{"compound": "orthorhombic SnCd3S4 (tin cadmium sulfide)", "space_group": "Cmmm", "method": "SevenNet-l3i5 (machine-learned potential)", "cell volume per atom [Å³/atom]": 21.8}
{"compound": "SiO2", "space_group": "P6222", "method": "AM05", "cell volume per atom [Å³/atom]": 13.8, "experimental value": "volume = 13.23 Å³/atom (diffraction)"}
{"compound": "CaCO3", "space_group": "Ama2", "method": "PBE", "cell volume per atom [Å³/atom]": 12.8, "experimental value": "volume = 12.51 Å³/atom (293 K, diffraction)"}
{"compound": "tetragonal ScLuAl2O6 (scandium lutetium aluminum oxide)", "space_group": "I-42m", "method": "PBEsol", "cell volume per atom [Å³/atom]": 9.6}